Calculated properties

| crystal | space group | system | method | remark | result | measured |
|---|---|---|---|---|---|---|
| tetragonal SnAl7 | #123 | - | DFT (PBE) | doubtful | density of states within about 0.2 eV of the Fermi level 0.389 states/eV per atom | - |
| orthorhombic PtPdSnSi | #26 | - | DFT (PBEsol) | - | density of states within about 0.2 eV of the Fermi level 0.243 states/eV per atom | - |
| Ge2As2O5 | P-3m1 | - | rev-vdW-DF2 | doubtful | density of states within about 0.2 eV of the Fermi level 0.056 states/eV per atom | - |
| tetragonal Fe2Pd | #139 | with the lattice vectors of Fe2Ni | DFT (PBE) | - | density of states within about 0.2 eV of the Fermi level 1.349 states/eV per atom; mean Fermi velocity 2.436 10⁵ m/s; spin polarisation near the Fermi level -33.02 %; largest spin moment on one atom 2.470 μB | - |
| hexagonal Ti3Co3Ge2Si | #174 | biaxial ε∥ = -1%, (0001) plane | DFT (PBE) | - | density of states within about 0.2 eV of the Fermi level 0.724 states/eV per atom | - |
| tetragonal Mo2FeB2 | #127 | +2% [100] uniaxial strain | DFT (PBEsol) | - | density of states within about 0.2 eV of the Fermi level 0.541 states/eV per atom; spin polarisation near the Fermi level -30.73 %; largest spin moment on one atom 1.624 μB; energy relative to the unstrained cell 4.100 meV/atom; uniaxial stress, positive in tension 6.386 GPa | - |
| trigonal HfZrTiN3 | #156 | - | DFT (PBEsol) | - | density of states within about 0.2 eV of the Fermi level 0.337 states/eV per atom | - |
| CsCl-type CoFe | - | - | r2SCAN+rVV10 | - | density of states within about 0.2 eV of the Fermi level 0.373 states/eV per atom; mean Fermi velocity 6.277 10⁵ m/s; spin polarisation near the Fermi level -31.36 %; shear modulus (Hill average) 116.0 GPa; Young's modulus (Hill average) 292.3 GPa; elastic constant C11 309.2 GPa | - |
| orthorhombic CuAuSn8 | #21 | - | DFT-LDA | - | density of states within about 0.2 eV of the Fermi level 0.445 states/eV per atom | - |
| CdHgO2 | P4/mmm | - | TPSS | - | density of states within about 0.2 eV of the Fermi level 0.167 states/eV per atom; mean Fermi velocity 3.500 10⁵ m/s | - |
| orthorhombic AlBAs2 | #35 | - | DFT-LDA | - | density of states within about 0.2 eV of the Fermi level 0.090 states/eV per atom | - |
| trigonal Cu2PbSnSe5 | #156 | - | DFT (r2SCAN) | - | density of states within about 0.2 eV of the Fermi level 0.625 states/eV per atom | - |
| cubic LuYOsZn | #216 | - | DFT (r2SCAN) | - | density of states within about 0.2 eV of the Fermi level 0.485 states/eV per atom; mean Fermi velocity 5.671 10⁵ m/s | - |
| Hf4ZrN5 | I4/mmm | - | vdW-DF | - | density of states within about 0.2 eV of the Fermi level 0.325 states/eV per atom | - |
| 2H-AgNiO2 | #194 | with the lattice vectors of AuNiO2 | DFT (PBEsol) | - | density of states within about 0.2 eV of the Fermi level 0.591 states/eV per atom; spin polarisation near the Fermi level 56.30 %; largest spin moment on one atom 0.539 μB | unstrained AgNiO2 (2H hexagonal, charge-ordered sqrt3 x sqrt3 cell, P6322): ordered moment 1.522 μB (for Ni, 4 K, neutron powder diffraction) |
| RhCu | P-6m2 | +1% biaxial strain in the (0001) plane | SCAN | - | density of states within about 0.2 eV of the Fermi level 1.016 states/eV per atom; mean Fermi velocity 3.621 10⁵ m/s; spin polarisation near the Fermi level -41.28 %; largest spin moment on one atom 0.479 μB; energy relative to the unstrained cell 1.937 meV/atom; mean in-plane stress, positive in tension 4.058 GPa | - |